First-principles data

We ran SevenNet-l3i5 (machine-learned potential) on ordered TiTe$_{0.5}$Se$_{0.5}$ in P$\bar{6}$m2 and found that its lowest optical phonon at the zone centre (negative if imaginary) is 122.7 cm⁻¹.

When HfZrPtS$_{6}$ in Cm is calculated with r2SCAN+rVV10, the hole mass (harmonic mean over directions) is 0.697 m_e, the shear modulus (Hill average) is 22.65 GPa, the Young's modulus (Hill average) is 56.33 GPa and the Poisson's ratio (Hill average) is 0.244.

We ran PET-OMAD-S (machine-learned potential) on CsLaSi2O6 in P4/mmm and found that its volume is 10.8 Å³/atom.

When NiCo$_{3}$B$_{2}$ in Fmm2 is calculated with r2SCAN, the net moment is 0.70 μB/atom.

We ran MACE-MPA-0 (machine-learned potential) on Li$_{3}$Ge in Fm$\bar{3}$m and found that its energy of formation is -0.33 eV/atom.

We ran r2SCAN+rVV10 on Pd$_{3}$Ni$_{3}$GeSi$_{5}$ in P4mm (-3.6% uniaxial deformation along [110], cell otherwise fixed) and found that its density of states within about 0.4 eV of the Fermi level is 0.273 states/eV per atom, its energy relative to the unstrained cell is 17.39 meV/atom and its uniaxial stress, positive in tension is -12.44 GPa.

When Al5N3PSb in R3m is calculated with OFR2, the density of states within about 0.2 eV of the Fermi level is 0.160 states/eV per atom.

We ran HSE06 on ordered Ba$_{1.5}$Sr$_{0.5}$SnO$_{4}$ in Amm2 and found that its calculated band gap is 4.47 eV.

We ran PBEsol on 1:2 ordered perovskite barium nickel niobate and found that its net moment is 0.13 μB/atom. In experiments on it, the saturation moment per atom is 0.1467 μB (polycrystal, in a saturating field, 1.4 K, high-field DC magnetization).

We ran r2SCAN on Hf$_{4}$CN$_{2}$ in P1 (P1 ordering, 75% unlike pairs) and found that its density is 13.20 g/cm³, its mean distance to the nearest neighbour is 2.228 Å, its lattice constant a is 6.196 Å, its lattice constant b is 6.233 Å and its lattice constant c is 6.407 Å.

We ran PBEsol on GaBr$_{2}$I in P6$_{3}$/mmc (remark: doubtful: it relaxed to a cell whose proportions differ from the given one's by over 8%) and found that its energy of formation is -0.43 eV/atom.

When Ta2SnS2Se4 in P3m1 is calculated with r2SCAN+D3(BJ), the volume is 23.0 Å³/atom.

We ran r2SCAN on ordered Mg$_{0.8}$Hg$_{0.2}$Se in R$\bar{3}$m (in the Mg$_{4}$HgS$_{5}$ lattice) and found that its median energy of the optical transitions is 6.069 eV.

When C$_{10}$H$_{10}$Au$_{2}$Cl$_{2}$N$_{2}$Se$_{2}$ in P$\bar{1}$ is calculated with HSE06+D3, the volume is 14.1 Å³/atom.

When CrFe$_{5}$Al$_{2}$ in I4/mmm (-1.2% [001] uniaxial strain) is calculated with LDA, the volume is 10.6 Å³/atom.

We ran LDA on VW$_{3}$O$_{8}$ in Imm2 (remark: doubtful: it includes the strain energy of another functional's geometry) and found that its energy relative to the Immm order is -14.12 meV/atom.